DFT results

r²SCAN run on Cs5Pt4Tl (#111) finished: volume = 52 Å³ per atom
r²SCAN+rVV10 run on ullmannite-type IrSbSe finished: density = 10.92 g/cm³, energy above competing phases = -128 meV/atom, cohesive energy = 4.92 eV/atom [observed: density = 11.04 g/cm³ (pyrite type, 298 K, ordered, X-ray density)]
r²SCAN+U run on O6TcTi2 (#136) finished: formation energy = -2.8 eV per atom
r²SCAN run on GeRh3Th2 (#194) finished: formation energy = -0.9 eV per atom
GGA-PBE run on Al2As4CdSi (#121) finished: theoretical least direct gap = 1.16 eV
a Pourbaix diagram (r²SCAN, with tabulated energies of ions and oxides) run on Ba2O6ReZr (#225), pH: 7 finished: driving force to decompose in water at pH 7 and 1.23 V = 0.52 eV per atom, share of its atoms other than O and H that dissolve or leave as gas at pH 7 and 1.23 V = 75 %, volume of the solids with oxygen that it turns into at pH 7 and 1.23 V, over its own = 0.3
r²SCAN+rVV10 run on BeGa2Te4 (#82) finished: density = 5.52 g/cm³, energy above competing phases = -8 meV/atom, cohesive energy = 3.26 eV/atom
GGA-PBE run on F4S2Yb3 (#139) finished: volume = 16 Å³ per atom [observed: volume = 15.48 Å³/atom (diffraction)]
HSE06 run on silver hexaselenohypodiphosphate (#2) finished: theoretical band gap = 1.5 eV
r²SCAN+U run on Cr2F6Rb (#91) finished: theoretical band gap = 0.4 eV
r²SCAN+rVV10 run on BaMn2P2 (#139) finished: theoretical least direct gap = 0.53 eV
r²SCAN+rVV10 run on AgCrMnO5 (#15) finished: formation energy = -1.6 eV per atom
a learned potential, on a structure that the potential relaxed and DFT didn't run on MgH10SO8 (P1) finished: volume by a learned potential, on a structure that it relaxed and DFT didn't = 8.88 Å³ per atom
r²SCAN run on L12 Pd3Y finished: volume = 17 Å³ per atom [observed: volume = 16.74 Å³/atom (diffraction)]
r²SCAN+rVV10 run on LiNSTi (#59) finished: theoretical band gap = 0.7 eV
HSE06 run on Rb2PdTe (Cmcm) finished: volume = 36 Å³ per atom
r²SCAN run on LiBeH3 (R-3) finished: net magnetic moment = 0.0 μB per atom
HSE06 run on InRbTe2 (#140) finished: theoretical band gap = 1.9 eV
r²SCAN run on Ca3La2N6Ta2 (#139) finished: density = 5.63 g/cm³, energy above competing phases = 112 meV/atom, cohesive energy = 5.80 eV/atom, states at Fermi level = 0.28 per eV per atom
GGA-PBE run on Ca3IrN3 (Cmcm) finished: density = 5.32 g/cm³, energy above competing phases = -4 meV/atom, cohesive energy = 4.80 eV/atom, states at Fermi level = 0.50 per eV per atom
r²SCAN+rVV10 run on Cl6Cs2NaPd (#123) finished: density = 3.71 g/cm³, energy above competing phases = 6 meV/atom, cohesive energy = 3.21 eV/atom
r²SCAN run on Hg3Li (#194) finished: volume = 21 Å³ per atom
GGA-PBEsol run on Mo3P2Ta2W (#5) finished: volume = 15 Å³ per atom
r²SCAN+U run on FeCO3 (C2/c) finished: volume = 10 Å³ per atom [observed: FeCO3 (R-3c): volume = 9.75 Å³/atom (diffraction)]